Calculated properties

1. CdIn3AsSe4 (R3m): HSEsol net spin moment 0.00 μB per atom
2. α-AgSbS2 (C2/c), (111) surface: r2SCAN+rVV10 surface energy γ 0.44 J/m^2
3. WPt (Pmma): r²SCAN B_0 322 GPa
4. Mg2NbO2F3 (Imm2, #44): r²SCAN net spin moment 0.00 μB per atom
5. BaOs2Si2 (Fddd): r²SCAN shear modulus G 52 GPa, elastic modulus 139 GPa
6. Hg3V2O6 (P21/c): DD-r2SCANH with spin-orbit coupling bandgap difference (lowest direct − fundamental, DD-r2SCANH) 0.42 eV
7. Ca2TiNbO6 (P21/c, #14): r²SCAN B_0 184 GPa
8. MgZr2N3 (P-3m1, #164): r²SCAN shear modulus G 146 GPa, elastic modulus 355 GPa
9. NiBeAs (F-43m, #216), spin-orbit: if heavy: r²SCAN phonon-limited resistivity at 300 K along the most conductive direction (r2SCAN, with any spin-orbit correction) 18.30 μΩ·cm, r2SCAN electrical resistivity anisotropy ratio (max/min, including any SOC correction) 1.00, ρ_ph(77 K) from Ziman's formula (r2SCAN, with any SOC correction) 2.78 μΩ·cm, phonon-limited TCR at 300 K (r2SCAN, including any SOC correction) 0.375 % per K, τ_Drude (300 K, r2SCAN, SOC-corrected where applicable) 5.3 fs, unscreened plasma frequency (r2SCAN, spin-orbit corrected where applicable) 7.09 eV
10. BiScSe3 (R3m, #160): r²SCAN density 5.95 g cm⁻³, signed distance to the hull of all other phases (positive above) 43 meV per atom, energy of cohesion 3.94 eV/atom
11. Sc5Pt2Au3Sn3Sb2 (Imm2): HSE06 net spin moment 0.00 μB per atom
12. TlBa2NbO6 (R-3), (01-12) surface: r²SCAN surface energy γ 1.02 J/m^2
13. Fe2IrAg4Au5 (P4/mmm): r²SCAN net spin moment 0.00 μB per atom
14. MgCdS2 (P3m1): r2SCAN+rVV10 formation enthalpy -1.22 eV/atom
15. ordered PtSe0.5S0.5 (P42/mcm, #132): r2SCAN+rVV10 shear modulus G 28 GPa, elastic modulus 79 GPa
16. ThOTe (P4/nmm): HSE06 calculated direct band gap 0.89 eV [expt.: optical gap 1.45 eV (at an unstated temperature, by optical absorption, on a single crystal)]
17. BeGeN2 (Pna21): r2SCAN, Reuss's bound at 300 K Reuss bulk modulus K_R at 300 K (r2SCAN) 200.6 GPa
18. TiFe3Si2 (P-3m1): r²SCAN density 6.91 g cm⁻³, signed distance to the hull of all other phases (positive above) 5 meV per atom, energy of cohesion 5.12 eV/atom
19. NaZnSb (P4/nmm), (103) surface: r²SCAN surface energy γ 0.36 J/m^2
20. ZnSnTcN3 (C222, #21): HSE06 calculated band gap 0.00 eV
21. YSiH (Cmcm, #63), spin-orbit: if heavy: r²SCAN 300 K resistivity of 8-nm-wide square nanowires from r2SCAN, corrected for spin-orbit interaction where applicable 30.7 μΩ·cm
22. RhVO4 (P21, #4), no spin: r2SCAN+U volume per atom 10.0 A^3/atom
23. NaAl(CN2)2 (Pbcn), (011) surface: r²SCAN surface energy γ 0.58 J/m^2
24. ordered Hf0.75Zr0.25C (Cmmm, #65): the bands' velocities (r2SCAN, with PBEsol's spin-orbit correction) unscreened plasma frequency (r2SCAN, spin-orbit corrected where applicable) 3.29 eV